DFT results

Formula, Space group, System, Functional, Remark, Computed bandgap energy [eV], measured
SeOI2, "Pmmn, #59", -, GW (G0W0@HSE06), -, 2.19, -
Ga3N2As, "R32, #155", -, HSE06, -, 2.45, -
Np-Rh-Sn compound Np2Rh2Sn, "P4/mbm, #127", -, PBEsol+SOC, -, 0.00, -
GeIBr2, C2/m, -, evGW0@r2SCAN, -, 4.98, -
ZnIn4P4Se, "R3m, #160", "(0001) in-plane biaxial strain of +2.4%, no out-of-plane cell relaxation", HSE06, "doubtful: the k-mesh, or the interpolation on it, may be too coarse", 1.17, -
strontium copper oxide SrCu2O2, "I41/amd, #141", ε_biax = +1% in the (110) plane, HSE06, -, 3.19, SrCu2O2 (I41/amd): band gap 3.2 eV (p-type)
zirconium titanium oxide Zr3TiO8, "P-43m, #215", at a pressure of 2.5 GPa, vdW-DF-cx, -, 3.49, -
MgZn5S4Se2, "P3m1, #156", at a pressure of 4 GPa, GW (G0W0@HSE06), -, 3.50, -
C2H7N3O2, "P-1, #2", at a pressure of 1 GPa, HSEsol, -, 5.05, -
samarium copper oxide SmCuO2, "R-3m, #166", -, PBEsol+SOC, -, 0.00, -
C9H7As3, "P-1, #2", at a pressure of 1 GPa, LDA, -, 0.70, -
CCl3F3Sn, "C2/m, #12", -, LDA, -, 3.60, -
titanium bismuth iron oxide TiBi2FeO6, "R-3, #148", ε_biax = +3% in the (0001) plane, LAK, -, 0.89, -
Ti2WAl2, C2/m, +2.4% biaxial strain in the (001) plane, rSCAN, -, 0.00, -
rutile SnO2, P42/mnm, +1.5% shear strain between [110] and [001], HSE06, doubtful: two programs disagree under PBEsol, 2.90, SnO2 (P42/mnm): band gap 3.5 eV (n-type electrode)
neptunium selenide Np3Se4, "I-43d, #220", -, MVS, -, 0.00, -
Ca2CdPBi, "Cmc21, #36", -0.75% [100] uniaxial strain, GW (G0W0@r2SCAN), -, 1.03, -
lanthanum titanium oxide La4Ti3O12, "R-3, #148", ε_biax = +1.6% in the (0001) plane, GW (G0W0@HSE06), -, 4.82, "La4Ti3O12 (R-3): optical gap 3.9 eV (at an unstated temperature, from a diffuse-reflectance Tauc plot, on a powder)"
titanium platinum silicide TiPt2Si6, "P-3m1, #164", -, OFR2, -, 0.00, -
NbMoSeTe3, "P-6m2, #187", -2.25% [1-100] uniaxial strain, HSEsol, -, 0.00, -
TaTiRu2, Pmma, -, r2SCAN, -, 0.00, -
Ce2NOCl, "P3m1, #156", "P3m1-ordered, unlike-pair fraction 100%", PBEsol, -, 0.00, -
Cu2SiSe3, "Cc, #9", ε_biax = -2.4% in the (010) plane, HSE06, -, 1.60, -
Gd2CN2O2, "P-3m1, #164", ε_biax = +1.5% in the (0001) plane, HSE06, -, 4.87, -